First-principles data

r²SCAN+rVV10 gives CsBrCl4 (P-1) a formation energy from the elements of -0.95 eV/atom.
HSE06 gives CsPaF6 (R-3) a calculated direct gap E_g^dir of 6.68 eV.
LDA predicts that C2H (P-3m1) has a density of 2.30 g/cm3.
r2SCAN predicts that Li4RhGe (Immm) has a formation energy from the elements of -0.36 eV/atom.
r²SCAN+rVV10 gives tellurium dioxide (P2_12_12_1) a density of 5.84 g/cm3, a formation energy with respect to competing phases of -60 meV per atom and an E_coh of 3.85 eV/atom. When TeO2 (P41212) is measured, the cohesive energy is 3.57 eV per atom (heats of formation). When TeO2 (tetragonal, P41212) is measured, the density is 6.018 g/cm³ (298 K, X-ray density).
PBEsol, at 300 K with vibrations predicts that Pd3Lu3SbAs2 (P-62m) has an atomic volume at 300 K with phonon contributions (PBEsol) of 18.96 Å³/atom.
r2SCAN gives TcVO6 (P1) a total (electronic + ionic) dielectric constant of 50.9.
r²SCAN+rVV10 predicts that CsH2PO4 (Fdd2) has a volume per atom of 14.4 Å³/atom. Measurements on CsH2PO4 (P21/m) find a volume of 14.67 Å³/atom (diffraction).
r²SCAN+rVV10 gives RbF3 (I4/mcm) a volume per atom of 17.2 Å³/atom.
r²SCAN+D4 gives Li6NCl3 (I4/m) a volume per atom of 15.2 Å³/atom.
HSE06 with spin-orbit coupling predicts that Ba4SbTe2F7 (R3m) has an α_R (CBM, HSE06) of 0.50 eV Å, a uniaxial spin fraction at the CB edge (HSE06) of 50 %, an overall weight of one spin axis in the CB-edge spin texture with the HSE06 hybrid functional of 50 %, a valence-band-edge valley splitting calculated with HSE06 of 0.000 meV and an E_g^dir − E_g (HSE06+SOC) of 0.00 eV.
HSE06 predicts that BaMgTe2 (R-3m) has a calculated direct gap E_g^dir of 2.57 eV.
r²SCAN+rVV10 predicts that InCsSCl2 (Pnma) has a net magnetization of 0.00 μB/atom.
r2SCAN predicts that Ti4CaBa3O12 (Pmm2) has a density of 5.47 g/cm3 and an E_coh of 6.45 eV/atom.
r2SCAN predicts that InCu4Yb (F-43m) has a room-temperature resistivity of 12.1 micro-ohm cm.
r2SCAN gives YbRu2As2 (I4/mmm) (wavelength: 633, thickness: 10) a lowest plasma energy E_p over electric-field directions of 3.11 eV, a second-highest principal plasma energy divided by the highest of 0.78, a reflectance R at λ = 633 nm of 49 %, a Q_LSP (−ε′/ε″) at 633 nm of 0.00, a lightness L* of 73 and an a* value of 3.
Pollmann-Büttner model on r²SCAN+rVV10, with the ions' screening gives SnK2Se3 (P2_1/c) a direct excitonic binding energy corrected for screening by lattice polarization of 0.1306 eV and a direct exciton radius a_X (lattice polarisation included) of 8.7 Å.
r²SCAN+rVV10 gives ZnCs3I5 (I4/mcm) a volume per atom of 45.5 Å³/atom.
r2SCAN predicts that RhZr4P (P4/mcc) has a net magnetization of 0.00 μB/atom.
r²SCAN+rVV10 predicts that Rb2TeSe2 (Cmc2_1) has a CBM effective mass of 0.53 mₑ.
phonons alone in PBEsol, at 300 K gives Pd2SrSi2 (I4/mmm) an electron MFP at 300 K of 5.6 nm.
r2SCAN predicts that Mo4Zn3Li2N8 (P-3m1) has a formation energy from the elements of -0.52 eV/atom.
r²SCAN+rVV10, from the optical spectrum gives BiYTe (P4/nmm) a Drude plasma frequency of 4.57 eV.
r²SCAN+rVV10 gives Cd7Te6I2 (P-4m2) a net magnetization of 0.00 μB/atom.